As measured, unstrained ZnS (phase not stated) has a refractive index of 2.368 (single crystal, at 589.3 nm, 300 K). When 4H-ZnS in P63mc (+1% biaxial strain in the (11-20) plane, other dimensions held) is calculated with DFT-PBEsol, the strong-absorption edge at α = 10 × 10⁴ cm⁻¹ is 3.552 eV, the reflectance at 589 nm is 22.92 %, the n at 589 nm is 2.835, the k at 589 nm is 0.070, the n at 193 nm is 2.228 and the k at 193 nm is 2.084.
As measured, unstrained CaWO4 (scheelite, I41/a) has a refractive index of 1.918 (at 589 nm). We ran DFT-r2SCAN on tetragonal CaWO4 (under +4.5% shear between [110] and [001]) and found that its strong-absorption edge at α = 10 × 10⁴ cm⁻¹ is 4.910 eV, its reflectance at 589 nm is 12.94 %, its n at 589 nm is 2.124, its k at 589 nm is 0.000, its n at 193 nm is 2.045 and its k at 193 nm is 0.785.
When K2AuAgTe2 in C2/m, No. 12 is calculated with PBE0-1/3, the strong-absorption edge at α = 10 × 10⁴ cm⁻¹ is 3.504 eV, the reflectance at 589 nm is 15.89 %, the n at 589 nm is 2.326, the k at 589 nm is 0.000, the n at 193 nm is 1.882 and the k at 193 nm is 1.524.
We ran DFT-HSE06 on YLuH2O2S2 in Pm, No. 6 (-1.2% equibiaxial strain in (001)) and found that its strong-absorption edge at α = 10 × 10⁴ cm⁻¹ is 4.611 eV, its reflectance at 589 nm is 14.18 %, its n at 589 nm is 2.208, its k at 589 nm is 0.000, its n at 193 nm is 2.611 and its k at 193 nm is 1.149.
We ran DFT-HSE06 on TiGeO4 in C2/m (C2/m order with 75% unlike pairs) and found that its strong-absorption edge at α = 10 × 10⁴ cm⁻¹ is 4.824 eV, its reflectance at 589 nm is 12.88 %, its n at 589 nm is 2.119, its k at 589 nm is 0.000, its n at 193 nm is 2.099 and its k at 193 nm is 0.950.
We ran DFT-PBEsol on As3AuO6 in C2/m, No. 12 (external pressure of 2 GPa) and found that its strong-absorption edge at α = 10 × 10⁴ cm⁻¹ is 2.812 eV, its reflectance at 589 nm is 20.82 %, its n at 589 nm is 2.655, its k at 589 nm is 0.232, its n at 193 nm is 2.060 and its k at 193 nm is 1.023.
When MgB2GeO6 in R-3, No. 148 is calculated with r2SCAN+rVV10, the strong-absorption edge at α = 10 × 10⁴ cm⁻¹ is 6.632 eV, the reflectance at 589 nm is 7.837 %, the n at 589 nm is 1.778, the k at 589 nm is 0.000, the n at 193 nm is 2.099 and the k at 193 nm is 0.100.
We ran TASK on Ruddlesden-Popper Ba2SnO4 (external pressure of 3 GPa) and found that its strong-absorption edge at α = 10 × 10⁴ cm⁻¹ is 5.738 eV, its reflectance at 589 nm is 9.364 %, its n at 589 nm is 1.882, its k at 589 nm is 0.000, its n at 193 nm is 2.258 and its k at 193 nm is 0.303.
Experiment gives Cu2ZnGeS4 (I-4) a refractive index of 2.65 (at 886 nm, variable-angle spectroscopic ellipsometry). We ran HLE17 on Cu2ZnGeS4 in Ama2 and found that its strong-absorption edge at α = 10 × 10⁴ cm⁻¹ is 2.063 eV, its reflectance at 589 nm is 23.57 %, its n at 589 nm is 2.789, its k at 589 nm is 0.489, its n at 193 nm is 2.728 and its k at 193 nm is 1.238.
We ran DFT-HSE06 on LiAgCrO4 in I-4 (+3.6% uniaxial strain along [001], other dimensions held) and found that its strong-absorption edge at α = 10 × 10⁴ cm⁻¹ is 3.575 eV, its reflectance at 589 nm is 10.88 %, its n at 589 nm is 1.984, its k at 589 nm is 0.000, its n at 193 nm is 1.953 and its k at 193 nm is 0.723.
We ran HSE06+D3(BJ) on BiSeCl in P21/m, No. 11 and found that its strong-absorption edge at α = 10 × 10⁴ cm⁻¹ is 3.183 eV, its reflectance at 589 nm is 24.71 %, its n at 589 nm is 2.977, its k at 589 nm is 0.000, its n at 193 nm is 1.016 and its k at 193 nm is 2.408.
We ran revPBE0 on As4Se2S3 in C2/c, No. 15 and found that its strong-absorption edge at α = 10 × 10⁴ cm⁻¹ is 2.908 eV, its reflectance at 589 nm is 25.99 %, its n at 589 nm is 3.080, its n at 193 nm is 2.277 and its k at 193 nm is 1.797.